Calculated properties

Compound	Symmetry	Method	Remark	Result	measured
Co3Ga	P6_3/mmc, no. 194	r2SCAN+DMFT at 600 K with a fixed double counting, paramagnetic, with an assumed rate for phonons	with mostly assumed scattering	resistivity at 600 K by DMFT 64.7 μΩ cm	-
MgGe2O5	Pbam, no. 55	r²SCAN	-	electronic permittivity by r2SCAN 3.52	-
Zr3Nb2Si3	P6_3/mcm, no. 193	r²SCAN	-	calculated band gap 0.00 eV	-
chalcopyrite BeSnAs2	-	Boltzmann equation in r2SCAN	-	share of the lattice thermal conductivity that is tunnelling between modes at 300 K by the Boltzmann equation in r2SCAN 0.41 %; ratio of the lattice thermal conductivity in r2SCAN at 300 K in the best direction to that in the worst 1.11; lattice thermal conductivity in r2SCAN at 300 K in the worst direction 24.04 W/(m K); mean width of the phonons, as a share of their frequency, in r2SCAN at 300 K 0.3 %; mean lattice thermal conductivity at 300 K by the Boltzmann equation in r2SCAN 25.80 W/(m K)	-
(12-2)-oriented CaNiAs2O7 surface	P2_1/c, no. 14	r2SCAN+U	-	ionization energy 7.41 eV	-
Fe5Al8	I-43m, no. 217	r²SCAN	-	energy of formation -0.21 eV/atom	-
kesterite Cu2ZnGeS4	I-4	r2SCANh	-	calculated band gap 1.82 eV	band gap = 2.07 eV (300 K, optical transmission)
(112)-oriented Pd3S surface	Cmcm, no. 63	r2SCAN+rVV10	-	surface energy 1.28 J/m2	-